Computed values

- Th2N2Te (space group P-3m1, no. 164): DFT (r2SCAN) formation energy -2.00 eV per atom
- Ir2SbP3 (space group P21, no. 4): hybrid DFT (HSE06) computed least direct gap 1.63 eV, computed band gap with spin-orbit coupling 1.20 eV
- Sn5Au3La2 (space group Cmc21, no. 36): DFT (r2SCAN) density 9.33 g/cm³, energy above competing phases 48 meV/atom, cohesive energy 4.02 eV/atom, states at Fermi level 0.40 per eV per atom
- Co3Re25B12 (space group Pm, no. 6): DFT (r2SCAN) net magnetic moment 0.00 μB per atom
- CdAg2SiS4 (space group Pc, no. 7): DFT (r2SCAN) volume 22.3 Å³ per atom
- Mn5GeB2 (space group I4/mcm, no. 140): DFT (r2SCAN) density 7.11 g/cm³, energy above competing phases 53 meV/atom, cohesive energy 4.30 eV/atom, states at Fermi level 0.55 per eV per atom
- In5Tl3S8 (space group Cc, no. 9): DD-RSH-CAM with spin-orbit coupling computed band gap 2.32 eV
- Mg2CdZn2S5 (space group Pmm2), carriers: holes: hybrid DFT (HSE06) hole mass in HSE06, in the lightest direction 0.30 mₑ, assured density-of-states mass of the holes in HSE06 1.07 mₑ, complexity factor of the holes in HSE06 1.9, assured complexity factor of the holes in HSE06 1.9, least vertical distance from the holes' band to the next, near its edge, in HSE06 0.12 eV
- Zn3Cs2Se4 (space group Ibam, no. 72): r²SCAN+rVV10 bulk modulus 30 GPa
- Gd8PbO13 (space group R-3m, no. 166): DFT (r2SCAN) net magnetic moment 0.00 μB per atom
- YGaF6 (space group R-3): DFT (r2SCAN) density 3.78 g/cm³, energy above competing phases 39 meV/atom, cohesive energy 5.18 eV/atom
- Zr3Th7O20 (112) (space group P-1, no. 2): DFT (r2SCAN) surface energy 1.08 J/m²
- CoKO2 (space group P63/mmc, no. 194): r²SCAN+U volume 11.0 Å³ per atom [experiment: CoKO2 (P4/nmm): volume = 14.36 Å³/atom (diffraction)]
- Pt2Ag2O7 (space group Fd-3m, no. 227): DFT (r2SCAN) shear modulus 83 GPa, Young's modulus 216 GPa
- PbZr11N16 (space group Pm): DFT (r2SCAN) net magnetic moment 0.00 μB per atom
- Hf3Bi2Rb2S10 (space group P42/m, no. 84): r²SCAN+rVV10 formation energy -1.28 eV per atom